DFT results

compound	symmetry	case	measured	functional	result
Ti₂CoAl₂	I4mm, no. 107	-	-	DFT (r2SCAN)	a-axis length 2.799 Å; lattice parameter c 18.44 Å; density ρ 4.795 g/cm³; mean distance to the closest neighbouring atom 2.611 Å; average distance between Co and its 12 nearest neighbours 2.598 Å
Nb2MoRu9	P-3m1	-	-	DFT (r2SCAN)	a-axis length 5.455 Å; lattice parameter c 6.681 Å; density ρ 11.49 g/cm³; mean distance to the closest neighbouring atom 2.704 Å
LaCuAl2Ga	I4mm	-	-	DFT (r2SCAN)	a-axis length 4.240 Å; lattice parameter c 10.73 Å; density ρ 5.616 g/cm³; mean distance to the closest neighbouring atom 2.597 Å; smallest first-neighbour distance of aluminum 2.464 Å; maximum first-shell bond length around aluminum 2.998 Å
ordered GaP₀.₆As₀.₄	Cm, no. 8	at 2 GPa	-	DFT (PBEsol)	a-axis length 12.85 Å; length of lattice vector b 3.876 Å; lattice parameter c 9.491 Å; density ρ 4.773 g/cm³; mean distance to the closest neighbouring atom 2.353 Å; smallest first-neighbour distance of phosphorus 2.333 Å
K₂CaSn₂S₄	C2/m, no. 12	+2.4% biaxial strain in the (100) plane	-	DFT (PBEsol)	a-axis length 15.97 Å; length of lattice vector b 4.128 Å; lattice parameter c 10.52 Å; density ρ 2.928 g/cm³; mean distance to the closest neighbouring atom 2.699 Å; smallest first-neighbour distance of sulfur 2.474 Å
Ag₂HgSnS₂TeSe	P1, no. 1	-	-	DFT (r2SCAN)	a-axis length 5.962 Å; length of lattice vector b 5.997 Å; lattice parameter c 7.433 Å; density ρ 6.076 g/cm³; mean distance to the closest neighbouring atom 2.539 Å
hexagonal dilithium peroxide	P6₃/mmc, no. 194	+1% biaxial strain in the (11-20) plane	unstrained LiO (P63/mmc): density = 2.26 g/cm³; unstrained LiO (P63/mmc): a = 3.164, c = 7.724 Å (diffraction)	DFT (r2SCAN)	a-axis length 3.132 Å; lattice parameter c 7.671 Å; density ρ 2.354 g/cm³; mean distance to the closest neighbouring atom 1.786 Å; smallest first-neighbour distance of oxygen 1.530 Å; maximum first-shell bond length around oxygen 1.530 Å
YRhPb	P4/nmm, no. 129	-	-	DFT (r2SCAN)	a-axis length 4.467 Å; lattice parameter c 6.978 Å; density ρ 9.516 g/cm³; mean distance to the closest neighbouring atom 2.878 Å; average distance between Pb and its 4 nearest neighbours 2.844 Å
caesium bromide	P6₃/mmc, no. 194	-	CsBr (cubic, Pm-3m): density = 4400 kg/m³ (298 K)	DFT (r2SCAN)	a-axis length 5.039 Å; lattice parameter c 8.880 Å; density ρ 3.620 g/cm³; mean distance to the closest neighbouring atom 3.659 Å; average distance between Br and its 6 nearest neighbours 3.659 Å
rutile vanadium(IV) oxide	P4₂/mnm, no. 136	at 5 GPa	VO2 (P42/mnm) at ambient pressure: a = 4.517, c = 2.872 Å (diffraction); VO2 (tetragonal, P42/mnm) at ambient pressure: density = 4.65 g/cm³ (theoretical density)	DFT (r2SCAN)	a-axis length 4.509 Å; lattice parameter c 2.815 Å; density ρ 4.814 g/cm³; mean distance to the closest neighbouring atom 1.902 Å; smallest first-neighbour distance of vanadium 1.902 Å; maximum first-shell bond length around vanadium 1.909 Å
Cu₄Ag	C2/m, no. 12	-	-	DFT (r2SCAN)	a-axis length 4.388 Å; length of lattice vector b 13.63 Å; lattice parameter c 2.674 Å; density ρ 9.488 g/cm³; mean distance to the closest neighbouring atom 2.541 Å; average distance between Cu and its 12 nearest neighbours 2.606 Å
Ti₂W₄CN₅	P3m1, no. 156	-	-	DFT (r2SCAN)	a-axis length 2.878 Å; lattice parameter c 16.88 Å; density ρ 12.52 g/cm³; mean distance to the closest neighbouring atom 2.157 Å
La₄S₂TeSeH₄	C2/m, no. 12	-1.5% biaxial strain in the (010) plane	-	DFT (r2SCAN)	a-axis length 17.34 Å; length of lattice vector b 4.157 Å; lattice parameter c 7.043 Å; density ρ 5.940 g/cm³; mean distance to the closest neighbouring atom 2.585 Å; smallest first-neighbour distance of sulfur 2.962 Å
InGa₅Sb₆	R3, no. 146	-	-	DFT (r2SCAN)	a-axis length 7.569 Å; lattice parameter c 21.63 Å; density ρ 5.543 g/cm³; mean distance to the closest neighbouring atom 2.667 Å; smallest first-neighbour distance of indium 2.801 Å; maximum first-shell bond length around indium 2.805 Å
Li₂ScTlS₂Se₂	P1, no. 1	-0.75% uniaxial strain along [010]	-	hybrid DFT (HSE06)	a-axis length 5.894 Å; length of lattice vector b 5.837 Å; lattice parameter c 7.128 Å; density ρ 4.036 g/cm³; mean distance to the closest neighbouring atom 2.490 Å; smallest first-neighbour distance of thallium 2.553 Å
Ti2Pt2Ni2InAl	P-4m2	at 6 GPa	-	DFT (r2SCAN)	a-axis length 4.193 Å; lattice parameter c 6.466 Å; density ρ 10.88 g/cm³; mean distance to the closest neighbouring atom 2.600 Å; smallest first-neighbour distance of platinum 2.568 Å; maximum first-shell bond length around platinum 2.965 Å
Pd₂B	Pnnm, no. 58	-1% uniaxial strain along [001]	Pd2B (Pnnm): a = 4.692, b = 5.127, c = 3.11 Å (diffraction, on the paper's own axes); unstrained Pd2B (anti-CaCl2 type, Pnnm): density = 9.93 g/cm³ (calculated from lattice constants, X-ray)	DFT (r2SCAN)	a-axis length 4.725 Å; length of lattice vector b 5.156 Å; lattice parameter c 3.115 Å; density ρ 9.789 g/cm³; mean distance to the closest neighbouring atom 2.104 Å; smallest first-neighbour distance of palladium 2.104 Å
MgLaSn₂	P4/mmm, no. 123	-	-	DFT (r2SCAN)	a-axis length 4.881 Å; lattice parameter c 4.537 Å; density ρ 6.156 g/cm³; mean distance to the closest neighbouring atom 3.332 Å
AlBN2	Pmn21	-	-	DFT (r2SCAN)	a-axis length 2.830 Å; length of lattice vector b 5.016 Å; lattice parameter c 4.518 Å; density ρ 3.408 g/cm³; mean distance to the closest neighbouring atom 1.636 Å
Pt2P3N	P21	-	-	DFT (r2SCAN)	a-axis length 5.525 Å; length of lattice vector b 5.537 Å; lattice parameter c 5.570 Å; density ρ 9.688 g/cm³; mean distance to the closest neighbouring atom 2.043 Å; β (conventional cell) 90.44 °
LaBr2	R3m	+1.2% biaxial strain in the (0001) plane	-	r²SCAN+D3(BJ)	a-axis length 4.159 Å; lattice parameter c 20.60 Å; density ρ 4.824 g/cm³; mean distance to the closest neighbouring atom 3.052 Å; smallest first-neighbour distance of bromine 3.052 Å; maximum first-shell bond length around bromine 3.053 Å
chalcopyrite magnesium silicon diphosphide	I4̄2d, no. 122	-	a = 5.72, c = 10.12 Å (chalcopyrite, 298 K), density = 2.296 g/cm³ (chalcopyrite, X-ray)	DFT (r2SCAN)	a-axis length 5.713 Å; lattice parameter c 10.18 Å; density ρ 2.285 g/cm³; mean distance to the closest neighbouring atom 2.323 Å; average distance between P and its 2 nearest neighbours 2.250 Å
HfCuSn	P6₃mc, no. 186	-2% uniaxial strain along [1-100]	unstrained HfCuSn (P63mc): a = 4.437, c = 6.387 Å (polycrystal, powder X-ray diffraction)	DFT (r2SCAN)	a-axis length 4.387 Å; lattice parameter c 6.473 Å; density ρ 10.96 g/cm³; mean distance to the closest neighbouring atom 2.640 Å; smallest first-neighbour distance of tin 2.573 Å; maximum first-shell bond length around tin 3.057 Å
YCoIn2	Cmcm	-	-	DFT (r2SCAN)	a-axis length 4.260 Å; length of lattice vector b 10.26 Å; lattice parameter c 7.501 Å; density ρ 7.649 g/cm³; mean distance to the closest neighbouring atom 2.716 Å